First-principles data

1. orthorhombic WMoS4 (Pmma), 2D form, N = 2 layers: HSE06@PBE ionization potential 5.56 eV
2. monoclinic SnPtS2Se2 (Pm), 2D form, layer count 1: rev-vdW-DF2 (remark: doubtful) ionization potential 5.59 eV
3. 3R-MoS2 (R3m), sheet, 1 layer: HSE06 (remark: doubtful: the step to a band edge, which was taken from another method's bands, may not hold here) ionization potential 6.35 eV [experiment: MoS2 (2H monolayer, P63/mmc): ionisation energy 6.02 eV (monolayer, UPS)]
4. rhombohedral ScAlN2 (R-3m), (10-10) surface plane, t_film = 4.3 Å: PBE ionization potential 3.16 eV
5. monoclinic indium tantalate, (0 0 1) surface plane, t_film = 7.8 Å: PBE ionization potential 6.56 eV
6. orthorhombic Ge2NBr (Pmn21), 2D form, N = 2 layers: LDA ionization potential 5.35 eV
7. rhombohedral In2Ga2P3As (R3m), (11-20) surface plane, t_film = 8.2 Å: HSE06 ionization potential 5.61 eV
8. orthorhombic In2AlP2As (Imm2), (1 0 0) surface plane, t_film = 6.2 Å: r²SCAN ionization potential 5.57 eV
9. chalcopyrite CuInS2 (I-42d), (110) surface, 3.9 Å film: LDA ionization potential 5.66 eV [experiment: CuInS2 (I-42d): ionisation energy 5.05 eV]
10. BiSbSeTe2, 2D form: PBEsol (remark: doubtful) ionization potential 5.32 eV
11. orthorhombic-I HfO2 (Pbca), (001) surface, 15.1 Å film: PBEsol ionization potential 7.22 eV
12. orthorhombic Sc2TaNbO8 (Immm), (0 0 1) surface plane, t_film = 6.8 Å: PBE ionization potential 7.01 eV
13. wurtzite cadmium selenide, (11-20) surface plane, t_film = 6.4 Å: PBEsol ionization potential 5.84 eV [experiment: CdSe (wurtzite, P63mc): ionisation energy 6.62 eV (photothreshold)]
14. monoclinic CaCdBr4 (P2/m), 2D form, N = 3 layers: LDA ionization potential 7.63 eV
15. tetragonal BiSi2TaO8 (I-4m2), (1 0 0) surface plane, t_film = 10.3 Å: LDA ionization potential 6.95 eV
16. Pt4Se5STe2, 2D form: PBE (remark: doubtful) ionization potential 4.39 eV